DFT results

At the DFT (r2SCAN) level, LiSnN (space group P6$_3$mc, No. 186) shows a mean atomic volume of 15.1 Å^3/atom.
According to MACE-MPA-0 (machine-learned potential), TiMo$_3$Si$_2$C$_6$ (space group P3m1, No. 156) (-1.5% uniaxial strain along [0001]) has a mean atomic volume of 12.0 Å^3/atom.
According to DFT (r2SCAN), Sn$_2$Ge$_9$Pb (space group P3m1, No. 156) has a mean atomic volume of 26.3 Å^3/atom.
According to rVV10, ordered Mg$_{0.5}$Cd$_{0.25}$Zn$_{0.25}$O (space group R3m, No. 160) has a mean atomic volume of 10.8 Å^3/atom.
At the HSE06+D3(BJ) level, VSeCl (space group C2/m) shows a mean atomic volume of 19.0 Å^3/atom.
According to DFT (PBEsol), Ti$_2$Ni$_3$ (space group C2/m, No. 12) has a mean atomic volume of 12.3 Å^3/atom.
At the DFT (r2SCAN) level, ordered Si$_{0.5}$Ge$_{0.5}$ (space group Pmma, No. 51) (+3% biaxial strain in the (010) plane) shows a mean atomic volume of 22.4 Å^3/atom.
At the vdW-DF-cx level, MoHf$_2$S$_6$ (space group R$\bar{3}$, No. 148) (remark: doubtful) shows a mean atomic volume of 19.9 Å^3/atom.
According to PET-MAD-S 1.6 (machine-learned potential), Ca$_2$La$_2$IrRu$_3$Sn$_4$ (space group Fmm2, No. 42) has a mean atomic volume of 24.4 Å^3/atom.
According to DFT (PBEsol), ScGaWO$_6$ (space group P$\bar{3}$1c, No. 163) has a mean atomic volume of 10.8 Å^3/atom.
According to hybrid DFT (HSE06), MgHf2In3 (space group P4/mmm) has a mean atomic volume of 21.9 Å^3/atom.
According to PET-MAD-S 1.6 (machine-learned potential), Ir$_2$Cu$_3$ (space group C2/m, No. 12) has a mean atomic volume of 12.9 Å^3/atom.
According to DFT (r2SCAN), CoSn (space group P2$_1$/m, No. 11) has a mean atomic volume of 15.8 Å^3/atom.
According to WC, MgZn5S3Se3 (space group P3m1) has a mean atomic volume of 21.3 Å^3/atom.
At the PET-OMat-S (machine-learned potential) level, Ga$_2$AlAsSb$_2$ (space group P3m1, No. 156) (+2.25% uniaxial strain along [0001]) shows a mean atomic volume of 28.5 Å^3/atom.
At the r²SCAN+rVV10 level, SiP (space group R3m, No. 160) (at 2 GPa) shows a mean atomic volume of 19.4 Å^3/atom. In the lab, SiP (Cmc21) at ambient pressure shows a volume of 20.64 Å³/atom (293 K, diffraction).